First-principles data

compound & space group & case & theory & remark & mean electron effective mass [m_e] & lab value \\
\hline
SnC & P63mc & +0.8% uniaxial strain along [11-20] & optB88-vdW & - & 0.10 & - \\
ZnTe & F-43m & - & r2SCAN & - & 0.11 & electron mass 0.12 m_e (weighted average over directions) \\
ordered NbReS3.5Te0.5 & Pm, No. 6 & [010] axis strained uniaxially by +1.5% & r²SCAN+rVV10 & - & 2.38 & - \\
Li4NI & P4/nmm, No. 129 & - & optB88-vdW & - & 0.28 & - \\
Li2Ba2PBi & P-6m2, No. 187 & - & WC & doubtful & 0.17 & - \\
Ga2In4Se5S & P3m1, No. 156 & +2.4% strain along [1-100], no Poisson relaxation & r²SCAN+D3(BJ) & - & 0.13 & - \\
KPF6 & R-3, No. 148 & - & HISS & - & 0.59 & - \\
C8H4N2S2 & P21/c, No. 14 & under 3 GPa & r²SCAN+D4 & doubtful & 3.73 & - \\
CoCdCsH6 & P312, No. 149 & under 3 GPa & HSE06 & doubtful & 1.03 & - \\
C8H6N2O2S4 & P-1, No. 2 & - & rVV10 & - & 0.92 & - \\
n-decane (C10H22) & - & under 1 GPa & HSE06+D3 & doubtful & 0.82 & - \\
C4H6N2Se2Ge & Pmmn, No. 59 & - & rVV10 & doubtful: it relaxed to a cell whose proportions differ from the given one's by over 8% & 0.91 & - \\
CaSn2ZnO4 & Imm2 & - & r²SCAN+D3(BJ) & - & 0.27 & - \\
LiNbO3-type SnZnO3 & R3c, No. 161 & +3.6% strain along [1-100], no Poisson relaxation & PBEsol & - & 0.17 & - \\
Pb3ZnSeTe3 & P3m1 & - & MS2 & - & 0.38 & - \\
wurtzite-kesterite ZnAg2SiS4 & - & +1.5% strain along [001], no Poisson relaxation & HSE06 & - & 0.23 & - \\
C7H9NO2S & P1, No. 1 & - & r²SCAN+D3(BJ) & doubtful & 2.52 & - \\
brownmillerite In2Ba2O5 & - & - & r2SCAN & - & 0.27 & - \\
CTe14 & R-3m & - & r²SCAN+rVV10+SOC & - & 0.25 & - \\
RbYbO2 & R-3m & - & HSE06 & - & 0.54 & - \\
MoBiN3 & Ama2, No. 40 & [100] axis strained uniaxially by -2% & r2SCAN & - & 0.47 & - \\
CuAg3Zn2Si2S8 & P1 & -1% uniaxial strain along [010] & r2SCAN & - & 0.23 & - \\
IrAsTe & Pca21, No. 29 & -2.25% strain along [010], no Poisson relaxation & mBJ & - & 0.74 & - \\
K2CO3 & P21/m, No. 11 & in the Ag2CO3 lattice & r2SCAN & doubtful & 2.11 & - \\
In3LuSr2O8 & R-3m, No. 166 & - & r2SCAN & - & 0.32 & - \\
C4H6 & C2/m & -1.5% biaxial strain in the (001) plane & LDA & - & 0.87 & - \\
β-O & R-3m & - & rev-vdW-DF2 & - & 3.05 & - \\
zinc-blende CdSe & - & +1.6% (110) biaxial strain & r2SCAN & - & 0.09 & CdSe (F-43m): electron mass 0.119 m_e (film, doped, 10.5 nm, 4.2 K, cyclotron resonance) \\
SnPdF6 & R-3m, No. 166 & - & HSE06 & - & 0.61 & - \\
bismuthinite (Bi2S3) & Pnma & -1.5% biaxial strain in the (100) plane & LDA & doubtful & 0.38 & Bi2S3 (Pnma): electron mass 0.76 m_e (polycrystal, 3.4e+19 carriers per cm³, 295 K) \\
Zn2Cd3MgS6 & P3m1, No. 156 & -3% biaxial (11-20) strain at constant perpendicular cell length & LDA & - & 0.17 & - \\
Nb2FeS6 & Cm, No. 8 & - & r²SCAN+D3(BJ) & doubtful & 0.52 & - \\